Calculated properties

DFT-PBE run on KLaTi2O6 (Amm2), at 8 GPa finished: length of lattice vector a = 7.796 angstrom, lattice parameter b = 5.483 angstrom, cell length c = 5.483 angstrom, mass density = 5.240 g/cm³, average nearest-neighbour interatomic distance = 2.087 angstrom, shortest O nearest-neighbour distance = 1.893 angstrom
DFT-r2SCAN run on Mn2SrBaO6 (P-6m2), -1.2% uniaxial strain along [1-100] (remark: not the ground state) finished: average lateral strain = 0.264 %
PET-MAD-S 1.6 (machine-learned potential) run on Pb2SnSe2Te (I4mm) (remark: without LO-TO splitting) finished: highest phonon wavenumber at q = 0 (without LO–TO splitting) = 132 cm^-1
rVV10 run on Al2NP (P-3m1) finished: softest optical mode frequency at q = 0 (negative if unstable) = -25.95 cm^-1
DFT-PBE run on InCuAg2 (P4/mmm) finished: density of electronic states g(E) within roughly 0.2 eV on either side of the Fermi level = 0.287 states/eV per atom, mean Fermi velocity ⟨vF⟩ = 11.57 10⁵ m/s
DFT-PBEsol run on ordered W0.5Mo0.5O3, two-dimensional crystal (remark: doubtful) finished: ionisation energy = 8.82 eV
revPBE run on α-CsCl (Pm-3m), +1.5% biaxial strain in the (001) plane, other dimensions held (remark: without LO-TO splitting) finished: highest phonon wavenumber at q = 0 (without LO–TO splitting) = 63 cm^-1; vs experiment: CsCl (Pm-3m): highest zone-centre phonon = 101 cm⁻¹ (film, far-infrared transmission)
PET-OMAD-S (machine-learned potential) run on Hg4SeTe3 (R3m) finished: softest optical mode frequency at q = 0 (negative if unstable) = 12.95 cm^-1
DFT-r2SCAN run on InGaSc2N4 (Pm) (remark: doubtful) finished: hole effective mass (harmonic mean over directions) = 1.788 m₀
DFT-PBEsol run on TiSiC2 (P3m1), +2% biaxial strain in the (0001) plane finished: perpendicular strain ε⊥ along the (0001) normal = -1.236 %
DFT-PBEsol run on Sn2PbBaO6 (P4/mmm), +2.4% shear strain between [110] and [001] finished: theoretical energy gap = 1.19 eV
r2SCAN+rVV10 run on La2Ru3Fe3Si4 (P2/m) (remark: doubtful: it includes the strain energy of another functional's geometry) finished: formation energy = -0.50 eV atom⁻¹